DFT results

With r2SCAN, we obtain for Co3TeSe2 [Pmmn] a mean atomic volume of 22 Å^3/atom. With r2SCAN, we obtain for Dy2Ga7Ge5 [P1] (remark: 4f moments left out) a magnetic moment of 0.0 μB per atom. Calculations on Sr8Rh5 [Pm-3m] with r2SCAN yield a heat of formation of -0.1 eV atom⁻¹. With HSE06, we obtain for barium disilicide [P4_332] a calculated electronic band gap of 0.4 eV. Experiment gives BaSi2 (Pnma) a band gap of 1.24 eV (diffuse reflectance).